Computed values

| Compound | Space group | System | experiment | Functional | Computed direct band gap [eV] |
|---|---|---|---|---|---|
| GaAlN2 | R-3m | P = 3 GPa | - | GW (G0W0 from PBE) | 4.317 |
| WMoO6 | Pmm2 | biaxially strained by +2% in the (010) plane, cell otherwise fixed | - | HSE06@PBE | 2.316 |
| Rb2PtI6 | Fm-3m | - | optical gap 1.33 eV (powder) | PBE0@PBE | 1.838 |
| fluorite magnesium difluoride | - | -3% [110] uniaxial strain, lateral dimensions fixed | unstrained MgF2 (P42/mnm): band gap 12.2 eV | GW (G0W0 from PBE) | 10.90 |
| BaCdN2C2S2Cl2 | Pm | keeping the BaPbN2C2S2Cl2 lattice | - | HSE06@PBE | 2.915 |
| MoS2 (moly disulfide) | - | isolated sheet | - | GGA-PBE | 1.808 |
| Si3N4 | Fd-3m | on the lattice of Ge3N4 | unstrained Si3N4 (γ, spinel, Fd-3m): band gap 5.05 eV | GGA-PBEsol | 2.686 |
| BiPSe4 | Cmcm | - | - | PBE0@PBE | 1.794 |
| Li3SbO4 (lithium orthoantimonate) | Pmn2_1 | keeping the Li3AsO4 lattice | - | LDA | 2.777 |
| NaAu3O2 | P-3m1 | - | - | HSE06@PBE | 2.336 |
| BaPbTi2O6 | Imm2 | - | - | GGA-PBEsol | 2.522 |
| tetragonal perovskite LaLiTi2O6 | - | - | - | HSE03 | 3.474 |
| Na2TaNbO6 | R3 | - | - | GGA-PBE | 2.757 |
| CdMg3S3Te | P3m1 | +2% equibiaxial strain in (0001) | - | GW (G0W0 from PBE) | 2.343 |
| hexagonal cadmium(II) telluride | - | from an initial WZ structure | CdTe (P63mc): band gap 1.47 eV (film, UV-Vis absorption) | r²SCAN | 1.202 |
| rock-salt sodium bromide | Fm-3m | -1.2% equibiaxial strain in (001) | unstrained NaBr (rock-salt, Fm-3m): band gap 7.5 eV (approximate) | GGA-PBEsol | 4.099 |